Simulation summary

Q: What does r2SCAN give for Li on Mg's site in AgMgVO4 [Pnma]?
A: The room-temperature linewidth of the acceptor emission band is 0.54 eV and the HR factor of the defect is 11.3.

Task: estimate the HSE06+D3 result for BrClTi [P-3m1] (NSP calculation).
Answer: calculated direct band gap 1.48 eV and mass density 4.62 g cm⁻³

Task: estimate the HSE06+D3 result for Bi2ILaO4 [P4/mmm].
Answer: heat of formation -1.98 eV per atom

Q: What does r2SCAN give for As4Bi3O16Y [P1]?
A: The position of the hole polaron level relative to the valence band edge is 2.25 eV and the self-trapping energy E_ST of a hole is 0.69 eV.

Q: What does r2SCAN+rVV10 give for BInLa3 [Pm-3m]?
A: The mean atomic volume is 30.1 Å³ per atom.

Q: What does our DFT code (r2SCAN) give for WS2:Nb ([Nb] = 10^20.6 cm⁻³, growth temperature 675 °C, anion share 0.7)?
A: The log₁₀ of the hole density in cm⁻³ is 20.60 and the dopant supersaturation is 0.0604 eV.

Task: estimate the r2SCAN result for NiGa [P6/mmm].
Answer: heat of formation -0.40 eV per atom
Experimentally, NiGa (Pm-3m) has a formation enthalpy of -89.7 kJ/mol (give or take 0.02, by high-temperature direct synthesis calorimetry).

Task: estimate the r2SCAN with spin-orbit coupling result for tetragonal scheelite BiO4V.
Answer: VBM spin splitting (r2SCAN) 0.000 meV, valence-band-edge Rashba constant calculated with r²SCAN 0.00 eV Å, r2SCAN spin splitting at the conduction band minimum 0.000 meV, r2SCAN Rashba coefficient α_R at the CBM 0.00 eV Å and ΔE_valley (VBM, r2SCAN) 0.000 meV

Task: estimate the r2SCAN result for Ca2Al6O11 [P42/mnm].
Answer: mass density 3.92 g cm⁻³, energy above the convex hull of competing phases 27 meV/atom and crystal binding energy relative to isolated atoms 6.29 eV per atom

Q: What does HSE06 give for AcSBr [Pnma]?
A: The calculated direct band gap is 3.87 eV.

Task: estimate the r2SCAN result for CoUTe2 [P4/nmm].
Answer: mass density 9.87 g cm⁻³, energy above the convex hull of competing phases 340 meV/atom, crystal binding energy relative to isolated atoms 4.15 eV per atom and electronic DOS g(E_F) 0.54 per eV per atom

Task: estimate the r2SCAN result for K2NaAlO3 [C2/m].
Answer: mass density 2.70 g cm⁻³, energy above the convex hull of competing phases 27 meV/atom and crystal binding energy relative to isolated atoms 4.32 eV per atom

Task: estimate the vdW-DF-cx result for HfSe3 [P2_1/m].
Answer: mass density 7.56 g cm⁻³, energy above the convex hull of competing phases -38 meV/atom and electronic DOS g(E_F) 0.17 per eV per atom

Q: What does r2SCAN give for chalcopyrite BeCN2 [I-42d]?
A: The mass density is 3.34 g cm⁻³.

Task: estimate the r2SCAN result for Al3Ni5Si7 [C2].
Answer: heat of formation -0.49 eV per atom

Task: estimate the r2SCAN result for CaAl4 [Imma].
Answer: heat of formation -0.15 eV per atom

Q: What does VASP (PBEsol) give for CuGaSe2 containing 10^20.7 Zn atoms/cm³, grown at 950 °C, anion richness 1 (0 = anion-poor, 1 = anion-rich) and copper share 1 (remark: a lower limit)?
A: The decimal logarithm of the solubility in atoms per cubic centimetre is 21.50.

Task: estimate the r2SCAN+U result for cubic CsFeO2.
Answer: mean atomic volume 19.4 Å³ per atom

Q: What does r2SCAN give for the AcSiZn (112) surface [I4_1md]?
A: The surface energy is 0.93 J/m^2.

Q: What does HSE06+D3 give for Cu4I2Te [P-3m1]?
A: The heat of formation is -0.16 eV per atom.

Q: What does r2SCAN give for AlB4NO6 [P6_3mc]?
A: The mean atomic volume is 7.5 Å³ per atom.

Q: What does PBE give for Cs8O9Sb2 [P-1]?
A: The magnetic moment per atom is 0.00 μ_B/atom.

Q: What does HSE06 give for AlBa2O6Ta [Fm-3m]?
A: The calculated direct band gap is 5.17 eV.

Q: What does r2SCAN give for the cubic FOY (111) surface [F-43m] (remark: may be polar)?
A: The surface energy is 1.22 J/m^2.